compound; space group; functional; result; experimental value
lithium calcium yttrium sulfide LiCaYS3; C2/m, No. 12; r2SCAN meta-GGA; theoretical least direct gap 2.14 eV; -
Cu5Mn2P4O18H2; P-1, No. 2; HSE06 hybrid DFT; "sizes of the largest moments within atomic spheres (Mn) 4.22 μB; sizes of the largest moments within atomic spheres (Cu) 0.78 μB"; -
CuCs2I3Br; Immm, No. 71; HSE06 hybrid DFT; theoretical gap of one spin 3.37 eV; -
strontium copper oxide Sr2CuO3; Immm, No. 71; r2SCAN meta-GGA; "bulk over shear modulus 1.78; longitudinal sound speed 5.87 km/s; transverse sound speed 3.33 km/s; mean sound speed 3.70 km/s; Debye temperature 452 K; minimum lattice thermal conductivity 1.2 W/(m K)"; Debye temperature 448 K (orthorhombic chain cuprate, calorimetric, specific heat)
Hf-Au-Zn compound HfAu2Zn; Fm-3m, No. 225; r2SCAN meta-GGA; volume 17.5 Å³/atom; -
BiGd3O4I4; Amm2, No. 38; r2SCAN+rVV10 shifted to the HSE06 gap; "refractive index at 589 nm (along a) 2.40; refractive index at 589 nm (along b) 2.40; refractive index at 589 nm (along c) 2.25"; -
Tl2InGaTe4; I-42m; r2SCAN+rVV10; "field gradient Vzz (Tl) -4.30 ×10²¹ V/m²; field gradient's asymmetry (Tl) 0.28; field gradient Vzz (In) -2.68 ×10²¹ V/m²; field gradient's asymmetry (In) 0.00; quadrupole coupling size (In) 50.0 MHz; highest NQR line (In) 8.34 MHz"; -
KFeF4; Pnma; r2SCAN+U; "electron density of states mass 42 m_e; effective density of conduction states at 300 K 6.8e+21 per cm³; distance to the next conduction band of its spin 0.00 eV; hole mass 5.4 m_e; hole density of states mass 7.1 m_e; effective density of valence states at 300 K 4.8e+20 per cm³"; -
Ti-V-Ni compound TiV2Ni; P4mm, No. 99; r2SCAN meta-GGA; "permittivity at 633 nm (ε1) -4.6; permittivity at 633 nm (ε2) 25"; -
SmO2H2Cl; Pnma, No. 62; r2SCAN meta-GGA; bulk modulus 53 GPa; -
Sc-Ti-Cu-Al compound ScTiCu4Al2; I4_1/amd, No. 141; r2SCAN meta-GGA; "colour CIELAB (L*) 71; colour CIELAB (a*) 3; colour CIELAB (b*) 5; colour CIELAB (C*) 6"; -
strontium gold selenide SrAu2Se2; I4_1/amd, No. 141; r2SCAN+rVV10; "elastic constant (C11) 66.4 GPa; elastic constant (C12) 11.0 GPa; elastic constant (C13) 29.2 GPa; elastic constant (C33) 104 GPa; elastic constant (C44) 2.8 GPa; elastic constant (C66) 6.8 GPa"; -
ytterbium tin niobium oxide Yb2SnNbO6; C2/m, No. 12; r2SCAN meta-GGA; theoretical band gap 0.00 eV; -
Ca2Ge3O8; C2/m, No. 12; r2SCAN meta-GGA; "bulk over shear modulus 2.32; longitudinal sound speed 7.07 km/s; transverse sound speed 3.70 km/s; mean sound speed 4.14 km/s; Debye temperature 544 K; minimum lattice thermal conductivity 1.6 W/(m K)"; -
Ag2Zn(CO3)2; R-3; r2SCAN meta-GGA; "hole mass (in the ab plane) 5.0 m_e; hole mass (along c) 11 m_e"; -
zinc manganese telluride Zn4MnTe5; P3m1, No. 156; r2SCAN+rVV10 shifted to the HSE06 gap; "refractive index at long wavelengths 2.66; electronic permittivity 7.09; refractive index at 589 nm 2.91; birefringence at long wavelengths 0.022; birefringence at 589 nm 0.030; onset of direct absorption at 1 per μm 2.53 eV"; -
indium vanadium fluoride InVF6; R-3, No. 148; r2SCAN+U; formation energy -3.00 eV/atom; -
PdPt2Cu; Imma; r2SCAN meta-GGA; "reflectance (450 nm) 68 %; reflectance (550 nm) 72 %; reflectance (633 nm) 75 %; reflectance (650 nm) 75 %"; -
SnY4AsTe2; P2/m, No. 10; r2SCAN+rVV10; "mean Bader basin volume (Y) 16.8 Å³; mean Bader basin volume (Sn) 40.7 Å³; mean Bader basin volume (As) 35.6 Å³; mean Bader basin volume (Te) 41.2 Å³"; -
cesium potassium platinum selenide CsKPtSe2; Imm2, No. 44; r2SCAN+rVV10; "mean Bader basin volume (Cs) 34.1 Å³; mean Bader basin volume (K) 23.0 Å³; mean Bader basin volume (Pt) 25.8 Å³; mean Bader basin volume (Se) 32.2 Å³"; -
praseodymium samarium nitride Pr4SmN5; I4, No. 79; r2SCAN meta-GGA; "electron mass (in the ab plane) 0.079 m_e; electron mass (along c) 1.4 m_e"; -
Zr6PdP2; P-62m; r2SCAN meta-GGA; "permittivity at 633 nm (ε1) -0.06; permittivity at 633 nm (ε2) 22"; -
CuAu-ordered GaSb0.5As0.5; -; HSE06 hybrid DFT; theoretical band gap 0.66 eV; GaSb0.5As0.5 (alloy, F-43m): band gap 0.81 eV
MgTi2O5; C2/c; r2SCAN meta-GGA; "mean Bader basin volume (Mg) 4.6 Å³; mean Bader basin volume (Ti) 7.0 Å³; mean Bader basin volume (O) 13.1 Å³"; -